Computed values

HISS run on TaCrGe, (10-10)-oriented film, ~12 Å thick, indexed on the ordered crystal's axes finished: computed VBM–CBM gap = 0.00 eV
HSE06 run on Si2GeSn (Fmm2), (010) surface, slab thickness 14.5 Å, H-passivated finished: computed VBM–CBM gap = 0.96 eV
HSE06 run on FrNaH2 (P4/nmm), (100) surface, 13.5 Å film finished: computed VBM–CBM gap = 3.34 eV
HSE12 run on Rb2AgNbS4 (Fddd), (100) surface, 5.8 Å thick film finished: computed VBM–CBM gap = 1.31 eV
r2SCAN run on Mg8Ag2In (Imm2), (010) surface, 7.1 Å film finished: computed VBM–CBM gap = 0.00 eV
HSE06 run on LiTaRuSi (F-43m), (110) surface, 14.8 Å thick film finished: computed VBM–CBM gap = 0.00 eV
r²SCAN+SOC run on La3B2N4 (Immm), (100) surface, 7.2 Å thick film finished: computed VBM–CBM gap = 0.00 eV
LDA run on Ag7Al3 (Pmm2), (110) surface, 7.1 Å thick film finished: computed VBM–CBM gap = 0.00 eV
HSE06 run on Co4Ni3 (P6_3/m), (0001) surface, 7.9 Å thick film finished: computed VBM–CBM gap = 0.00 eV
r²SCAN+SOC run on Sc4IrCu2Al (R-3m), (10-10) surface, 6.6 Å thick film finished: computed VBM–CBM gap = 0.00 eV
HSE06 run on ZrO2, (110) film, about 7 Å thick, with Se for the outermost O finished: computed VBM–CBM gap = 0.31 eV
DSH run on NbVO5 (Pmn2_1) finished: computed VBM–CBM gap = 4.44 eV
HSE12s run on Y2ScTe2 (P4/mbm), (100) surface, 12.0 Å thick film finished: computed VBM–CBM gap = 0.00 eV
HSE06 run on RuRhCr2P4 (Pm) (remark: not the ground state; doubtful: the cell isn't fully relaxed) finished: computed VBM–CBM gap = 0.00 eV
HISS run on WTe2 (P-6m2), two-dimensional (2D) nanosheet, 1-layer-thick film finished: computed VBM–CBM gap = 1.51 eV; vs experimental value: WTe2 (1T' monolayer, Pmn21): band gap = 0.06 eV (monolayer, film, ARPES)
PBEsol run on Co3Pt5 (P4/mmm), (110) surface, 7.6 Å thick film finished: computed VBM–CBM gap = 0.00 eV